compound & space group & system & experiment & theory & remark & top optical phonon [cm⁻¹] \\
\hline
CoSe & P63/mmc & -3.6% uniaxial strain along [0001], other dimensions held & - & PBEsol & without LO-TO splitting & 308 \\
Al$_4$PAs$_2$Sb & #160 & -0.5% uniaxial strain along [0001] & - & PBEsol & without LO-TO splitting & 424 \\
CrGa$_2$O$_4$ & #227 & - & - & PET-OMat-S (machine-learned potential) & not the ground state; without LO-TO splitting & 645 \\
Mg$_3$BiPAs$_2$ & #187 & at 0.5 GPa & - & PBEsol & without LO-TO splitting & 415 \\
NbCoTe$_2$ & - & isolated sheet & - & PBEsol & without LO-TO splitting & 305 \\
SnSi3O8 & P2/m & +1.5% uniaxial strain along [001] & - & PBEsol & without LO-TO splitting & 910 \\
ZrGeO$_4$ & #31 & - & ZrGeO4 (I41/a): highest zone-centre phonon = 802 cm⁻¹ (powder, Raman spectroscopy) & MACE-MPA-0+D3(BJ) (machine-learned potential) & without LO-TO splitting & 751 \\
SrGeO$_3$ & #155 & at 20 GPa & - & PBE & without LO-TO splitting & 809 \\
La$_2$CdGa & #38 & - & - & PET-OMAD-S (machine-learned potential) & doubtful: it relaxed to a cell whose proportions differ from the given one's by over 8%; without LO-TO splitting & 144 \\
SrHg & #221 & - & - & r2SCAN & without LO-TO splitting & 87 \\
Mo2Al3 & I4/mmm & - & - & PBE & without LO-TO splitting & 338 \\
LaAl$_2$ & #227 & on the lattice of CaAl2 & - & PET-MAD-S 1.6 (machine-learned potential) & without LO-TO splitting & 311 \\